Computed values

TiZrNbN2 in R3m, #160 | DFT-PBEsol | volume 12.4 Å³/atom
CH7N7O4 in Pc, #7, at 2 GPa | rVV10 | volume 8.3 Å³/atom [measured: CH7N7O4 (Pc) at ambient pressure: volume 9.59 Å³/atom (293 K, diffraction)]
SnTeSe in Pmn21, #31 | DFT-PBEsol | volume 30.0 Å³/atom
Ta2MoCrN4 in P-6m2, #187 | hybrid DFT (HSE06) | volume 9.7 Å³/atom
PdPbI6 in R-3m, #166, +0.75% biaxial strain in the (0001) plane | r2SCAN-L | volume 43.5 Å³/atom
Zn2PN3 in Cmc21, +1% biaxial strain in the (001) plane | PET-OMAD-S (machine-learned potential) | volume 10.6 Å³/atom
CaHgPH in P63mc, #186 | MS-B86bl | volume 19.4 Å³/atom
Mg2Al in Cmcm, #63 | revTPSS | volume 20.1 Å³/atom
ScPd6In2 in P-62m, #189 | DFT (r2SCAN) | volume 16.6 Å³/atom
ScZr4TiPb4 in P4/m | hybrid DFT (HSE06) | volume 23.3 Å³/atom
TeAs2 in P-3m1, #164, at 1 GPa | SCAN+rVV10 | volume 23.6 Å³/atom
In3GaAsSb3 in R3m, #160 | PET-OMat-S (machine-learned potential) | volume 33.2 Å³/atom
HfSnS2Te2 in P-3m1 | r2SCAN+D3(BJ) | volume 26.3 Å³/atom
wurtzite mercury telluride | PET-OMAD-S (machine-learned potential) | volume 34.6 Å³/atom [measured: HgTe (F-43m): volume 33.70 Å³/atom (diffraction)]
zirconium germanate in Pmmm, #47 | rigid-ion Morse (force field) | volume 11.2 Å³/atom [measured: ZrGeO4 (I41/a): volume 10.41 Å³/atom (diffraction)]
bcc aluminum, at 5 GPa | DFT-PBEsol | volume 15.6 Å³/atom [measured: Al (Fm-3m) at ambient pressure: volume 16.60 Å³/atom (diffraction)]